{"formula": "VSnS4", "sg": "P-3m1", "xc": "PBE+D3(BJ)", "density [g/cm^3]": 4.195, "average distance from each atom to its closest neighbor [Å]": 2.471, "unit-cell parameter a [Å]": 3.476, "c [Å]": 11.27, "mean distance d_avg of the 6 nearest atoms from the V site [Å]": 2.408}
{"formula": "hexagonal TiMoS2Te2", "sg": "P-6m2", "case": "-0.75% isotropic strain within the (0001) plane", "xc": "PBE+D3(BJ)", "average DOS within approximately ±0.2 eV of the Fermi level [states/eV per atom]": 0.663, "spin polarization near the Fermi level [%]": 28.58, "highest spin magnetic moment among all atomic sites [μB]": 0.197, "ΔE vs. the undeformed cell [meV atom⁻¹]": 1.157, "mean in-plane stress (negative in compression) [GPa]": -1.140}
{"formula": "ZrCl4", "sg": "P2/c", "xc": "HSE06@PBE", "theoretical lowest direct band-gap energy E_dir [eV]": 5.197}
{"formula": "cubic Mn3Ag2Ge3", "sg": "Pn-3m", "xc": "PBE", "formation enthalpy [eV per atom]": 0.28}
{"formula": "monoclinic La4PdNiO8", "sg": "C2/m", "case": "under 1.5 GPa pressure", "xc": "PBE", "remark": "not the ground state", "longest Ni bond length in the first coordination shell [Å]": 2.184, "ΔV/V [%]": -2.138}
{"formula": "Al3GaS6", "sg": "R3", "xc": "PBE", "density [g/cm^3]": 3.194, "average distance from each atom to its closest neighbor [Å]": 2.396, "unit-cell parameter a [Å]": 6.110, "c [Å]": 16.55, "mean distance d_avg of the 4 nearest atoms from the S site [Å]": 2.446}
{"formula": "monoclinic ScIn7N8", "sg": "C2/m", "xc": "GFN1-xTB (tight binding)", "lowest zone-center optical phonon frequency (negative if imaginary) [cm^-1]": 102.1}
{"formula": "K2SeBr6", "sg": "Fm-3m", "case": "+1% uniaxial strain along [111]", "xc": "PBE", "ΔE vs. the undeformed cell [meV atom⁻¹]": 0.080, "longitudinal stress in uniaxial tension (+) or compression (−) [GPa]": 0.160}
{"formula": "monoclinic Bi2Sb2SeTe5", "sg": "Pm", "xc": "HSE06@PBE", "theoretical lowest direct band-gap energy E_dir [eV]": 0.842}
{"formula": "orthorhombic BiCrNi2O6", "sg": "Ama2", "xc": "PBE+U", "theoretical gap between occupied and unoccupied bands at the sampled k-points (may overestimate the band gap, reported as 0 below 0.1 eV) [eV]": 1.03}
{"formula": "rhombohedral SnPbGe2", "sg": "R3m", "xc": "revTPSS", "average DOS within approximately ±0.2 eV of the Fermi level [states/eV per atom]": 0.111}
{"formula": "cubic Li3Au", "sg": "Fm-3m", "xc": "vdW-DF2", "C44 [GPa]": 26.94, "polycrystalline Poisson's ratio ν (Hill average)": 0.343}
{"formula": "CaCoF5", "sg": "C2/c", "xc": "PBE+U", "unit-cell parameter a [Å]": 9.031, "lattice constant b [Å]": 6.525, "c [Å]": 7.663, "β angle of the conventional unit cell [degrees]": 115.1}
{"formula": "indium(II) selenide", "case": "two-dimensional structure, in-plane strain: +2.4%, biaxial", "xc": "PBE", "remark": "doubtful", "direction-averaged hole mass m_h (harmonic mean) [m₀]": 2.600}
{"formula": "orthorhombic Ba3SrBi2", "sg": "Immm", "case": "+1.5% isotropic strain within the (010) plane", "xc": "PBE", "unit-cell parameter a [Å]": 5.395, "lattice constant b [Å]": 5.310, "c [Å]": 19.29, "density [g/cm^3]": 5.513, "average distance from each atom to its closest neighbor [Å]": 3.670, "shortest center-to-vertex distance in the Ba coordination polyhedron [Å]": 3.653}
{"formula": "orthorhombic TaReMo2P4", "sg": "Pmm2", "xc": "MACE-MPA-0 (machine-learned potential)", "formation enthalpy [eV per atom]": -0.60}
{"formula": "tetragonal silver metaniobate", "sg": "P4/mbm", "case": "+2% isotropic strain within the (001) plane", "xc": "PBEsol", "unit-cell parameter a [Å]": 5.605, "c [Å]": 3.916, "density [g/cm^3]": 6.716, "average distance from each atom to its closest neighbor [Å]": 2.096, "shortest center-to-vertex distance in the O coordination polyhedron [Å]": 1.958, "longest O bond length in the first coordination shell [Å]": 2.018, "measured": "unstrained AgNbO3 (perovskite type): density = 6.782 g/cm³ (X-ray cell volume); unstrained AgNbO3 (tetragonal P4/mbm): a = 5.582, c = 3.959 Å (733 K)"}
{"formula": "trigonal WMo2VS8", "sg": "P3m1", "case": "-1.5% isotropic strain within the (0001) plane", "xc": "PBE+D3(BJ)", "theoretical E_g [eV]": 0.00}
{"formula": "monoclinic FePtPdNi", "sg": "P2/m", "case": "+4.5% strain along [100], no Poisson relaxation", "xc": "LDA", "theoretical E_g [eV]": 0.00}
{"formula": "rhombohedral CdMgGe2O6", "sg": "R3", "xc": "MACE-MPA-0 (machine-learned potential)", "lowest zone-center optical phonon frequency (negative if imaginary) [cm^-1]": 129.4}
{"formula": "tetragonal NiMn", "sg": "P4/mmm", "xc": "r²SCAN", "magnetic moment per atom [μB per atom]": 0.00}
{"formula": "Lu3CuS3Te2", "sg": "P-62m", "xc": "PBE", "lowest zone-center optical phonon frequency (negative if imaginary) [cm^-1]": 20.34}
{"formula": "TaO2", "sg": "P63/mmc", "xc": "optB88-vdW", "V/N [Å^3/atom]": 12.4, "measured": "TaO2 (I41/a): volume = 11.31 Å³/atom (diffraction)"}
{"formula": "orthorhombic Tl2Ga2SeTe3", "sg": "Pma2", "xc": "PBEsol", "ΔE vs. Fmm2 order [meV atom⁻¹]": 0.162}
{"formula": "tetragonal potassium trifluorocobaltate(II)", "sg": "P4/mmm", "case": "ε_[110] = -0.8%, uniaxial", "xc": "PBEsol", "strain averaged over the two transverse directions [%]": 0.265}
{"formula": "monoclinic YGaInN3", "sg": "Cm", "xc": "PET-OMAD-S (machine-learned potential)", "modulus of rigidity (Hill average) [GPa]": 46.38, "aggregate Young's modulus Y (VRH) [GPa]": 125.2}
{"formula": "orthorhombic Li4MoRu3P4", "sg": "Amm2", "xc": "PBE", "formation enthalpy [eV per atom]": -0.61}
{"formula": "hexagonal WMoSe2Te2", "sg": "P-6m2", "xc": "MACE-MPA-0+D3(BJ) (machine-learned potential)", "V/N [Å^3/atom]": 22.4}
{"formula": "monoclinic Pb3Ti2SnO9", "sg": "Pm", "case": "+1.6% strain along [010], no Poisson relaxation", "xc": "MACE-MPA-0 (machine-learned potential)", "ΔE vs. the undeformed cell [meV atom⁻¹]": 1.877, "longitudinal stress in uniaxial tension (+) or compression (−) [GPa]": 2.513}
{"formula": "orthorhombic In2Ga3P4As", "sg": "Imm2", "xc": "r²SCAN", "remark": "doubtful: it includes the strain energy of another functional's geometry", "formation enthalpy [eV per atom]": -0.42}
{"formula": "KInOSe", "sg": "Pmm2", "case": "+1.2% uniaxial strain along [100]", "xc": "LAK", "average DOS within approximately ±0.2 eV of the Fermi level [states/eV per atom]": 0.058}
{"formula": "Ba2ZrTaO6", "sg": "P4/mmm", "xc": "PBEsol", "remark": "without LO-TO splitting", "top zone-centre optical mode [cm^-1]": 660}